We ran HSE06+D3(BJ) on C3H5Br5NNb (space group Pna21) (on the lattice of C3H5Cl5NNb) and found that its theoretical direct band gap is 2.678 eV.
We ran PBEsol+DMFT on Fe3CoMnNi (space group P4mm) (+1.6% biaxial strain in the (001) plane) and found that its maximum long-time d-shell magnetic moment in the paramagnetic phase is 2.324 μB and its maximum instantaneous local moment of a d shell is 2.627 μB.
When TiSn3S7Se (space group R3m, #160) (-2% uniaxial strain along [0001]) is calculated with GW (G0W0 from HSE06), the theoretical direct band gap is 1.552 eV.
When AlGaN2 (space group P3m1, #156) (+2.4% uniaxial strain along [0001]) is calculated with GW (G0W0 from PBE), the theoretical band gap is 4.03 eV.
We ran GGA-PBEsol on Si2CP4 (space group Aea2, #41) (+3.6% shear strain between [010] and [100]) and found that its electronic DOS in a window of about ±0.4 eV centered on the Fermi energy is 0.156 states/eV per atom, its strain energy E_s is 0.455 meV/atom and its τ_shear is 0.212 GPa.
We ran GGA-PBEsol on GeSi3C3Sn (space group P3m1, #156) (-3% uniaxial strain along [0001]) and found that its volume is 13.8 Å3/atom.
We ran r²SCAN on Cu2MnGeS4 (space group I-42m, #121) (+1% biaxial strain in the (001) plane) and found that its maximum spin magnetic moment on a single atom is 4.335 μB, its median energy of optical transitions is 4.904 eV, its strain energy E_s is 0.989 meV/atom and its average of the two in-plane principal stresses (tension taken as positive) is 0.893 GPa. As measured, unstrained Cu2MnGeS4 (Pmn21) has an ordered moment of 4.3 μB (for Mn, neutron diffraction).
We ran r²SCAN on CsNaZnS2 (space group C2/c, #15) (+1.5% uniaxial strain along [100]) and found that its volume is 26.3 Å3/atom.
We ran HSE on beta-CuGaO2 and found that its lowest photon energy hν with α ≥ 10 μm⁻¹ is 2.594 eV, its R at 589 nm is 16.16 %, its index of refraction at 589 nm is 2.284, its Im(ñ) at 589 nm is 0.336, its index of refraction at 193 nm is 1.925 and its Im(ñ) at 193 nm is 0.719.
When NbPt2 (space group Fd-3m, #227) is calculated with PET-OMat-S (machine-learned potential), the ΔE_f is -0.31 eV atom⁻¹.
When B35 FeGe (+3% uniaxial strain along [0001], other dimensions held) is calculated with r²SCAN, the electronic DOS in a window of about ±0.2 eV centered on the Fermi energy is 0.506 states/eV per atom, the spin polarization ratio near the Fermi energy is 0.88 %, the maximum spin magnetic moment on a single atom is 2.440 μB, the strain energy E_s is 8.768 meV/atom and the σ_uniaxial (tensile > 0) is 6.054 GPa. When unstrained FeGe (P6/mmm) is measured, the ordered moment is 1.7 μB (for Fe, roughly).
When B2 RuAl (space group Pm-3m, #221) (-1.6% biaxial strain in the (110) plane) is calculated with LAK, the theoretical band gap is 0.00 eV. Measurements on unstrained RuAl (Pm-3m) find a band gap of 0 eV (metallic, no gap).